formula  space group  case  functional  average volume per atom [A^3/atom]  lab value
ordered Ba0.5Ca0.5As  P-6m2, No. 187  uniaxial strain ∥ [1-100]: -1%  DFT-r2SCAN  31.4  -
AlGa4N3O3  Pmm2, No. 25  -  r2SCAN50  11.7  -
Zr4Cu3PdAl4  P2/m  -  SevenNet-l3i5 (machine-learned potential)  16.7  -
ZnSnTeO6  P312, No. 149  -  MACE-MPA-0 (machine-learned potential)  12.3  -
K2Ca2IBr5  P1, No. 1  -  DFT-PBEsol  36.6  -
PbB2S4  I422, No. 97  -  DFT-r2SCAN  19.4  -
Ca2OTe  P4/nmm, No. 129  -  MACE-MPA-0 (machine-learned potential)  23.1  -
BaSrGa2Al2  P4mm, No. 99  -  DFT-r2SCAN  26.5  -
K5AuO2Se  P4/mmm, No. 123  -  HSE03+SOC  28.6  -
HfZrPd3Ag  Imm2, No. 44  -  r2SCAN+SOC  17.4  -
disodium oxide (Na2O)  P-3m1, No. 164  -  r2SCAN+rVV10  17.1  Na2O (Fm-3m): volume = 14.25 Å³/atom (diffraction)
PtNiSe4  C2/m, No. 12  -  rVV10  20.4  -